Within PET-OMAD-S (machine-learned potential), PbBe2Ge2 (P4/nmm, no. 129) ([100] axis strained uniaxially by +3%) is found to have an atomic volume of 16.8 Å³/atom.
β-Y2Si2O7 (C2/m) (-0.8% uniaxial strain along [001]) was studied in MACE-MPA-0 (machine-learned potential), where its atomic volume equals 13.4 Å³/atom. In the lab, unstrained Y2Si2O7 (C2/m) shows a volume of 12.91 Å³/atom (100 K, diffraction).